InAlP₂ (space group P4̄m2, no. 115) was studied in PBE+D3, where its harmonic average of the effective mass of holes over crystal directions equals 0.242 m_0.
Within AM05, CrVO₄ (space group Pmn2₁, no. 31) (remark: doubtful: the average over energy may be far from the value at the Fermi level itself, and can even change the other way) is found to have a spin polarisation near the Fermi level of 90.70 %.
fluorite-type CoSi₂ (space group Fm3̄m, no. 225) was studied in rSCAN, where its DOS within ~0.2 eV of EF equals 0.324 states/eV per atom and its Fermi-surface average of vF equals 7.804 10⁵ m/s.
Within GLLB-SC, GeSi3O8 (space group Cmmm) is found to have a harmonic average of the effective mass of holes over crystal directions of 1.579 m_0.
Within GGA-PBEsol, K₂Au₃ (space group Immm, no. 71) is found to have a DOS within ~0.2 eV of EF of 0.208 states/eV per atom.
Ti₃CN (space group R3̄, no. 148) was studied in GGA-PBE, where its formation energy equals -1.2 eV atom⁻¹.
KHg₃O₂ (space group Pmma, no. 51) was studied in PBE+D3(BJ), where its average volume per atom equals 27 Å^3/atom.
fcc Mg was studied in LDA (remark: doubtful: it includes the strain energy of another functional's geometry), where its relative energy E_rel (reference: P63/mmc structure) equals -2.36 meV atom⁻¹.
Zn₆WTeN₈ (space group Pm, no. 6) (uniaxially strained by -1.2% along [001]) was studied in SevenNet-l3i5 (machine-learned potential), where its E_strain equals 0.858 meV atom⁻¹ and its σ (uniaxial, tension positive) equals -1.774 GPa.
Within MACE-MPA-0+D3(BJ) (machine-learned potential), tetragonal BiOI (space group P4/nmm, no. 129) is found to have an average volume per atom of 24 Å^3/atom. In experiments on it, the volume is 24.16 Å³/atom (diffraction).
Within GGA-PBE, Pb₂ScTaO₆ (space group P4/mmm, no. 123) (remark: doubtful) is found to have a harmonic average of the effective mass of holes over crystal directions of 0.475 m_0.
IrCo₃ (space group P6̄m2, no. 187) was studied in GGA-PBE, where its unscreened plasma frequency along c equals 4.599 eV, its bulk resistivity × MFP, directional mean equals 6.923 10⁻¹⁶ Ω m², its ab-plane ρ × λ equals 6.468 10⁻¹⁶ Ω m² and its ρ0λ along c equals 8.057 10⁻¹⁶ Ω m².
Cr₂SSe (space group P4mm, no. 99) was studied in rev-vdW-DF2, where its crystal density equals 5.092 g/cc, its mean nearest-neighbour distance equals 2.331 Å, its a-axis length equals 3.459 Å, its c equals 5.862 Å and its average distance from the Cr site to its 8 nearest neighbors equals 2.403 Å.
Within r²SCAN, Ga₄SbAs₃ (space group P4̄3m, no. 215) is found to have a bulk elastic modulus of 67 GPa.
LuIn3 (space group Pm-3m) was studied in LDA+U, where its average volume per atom equals 22 Å^3/atom. In the lab, LuIn3 (Pm-3m) shows a volume of 23.59 Å³/atom (diffraction).
Within vdW-DF-cx, Fe₈Co₇Ni (space group P4/mmm, no. 123) is found to have a magnetic moment per atom of 2.2 μB per atom.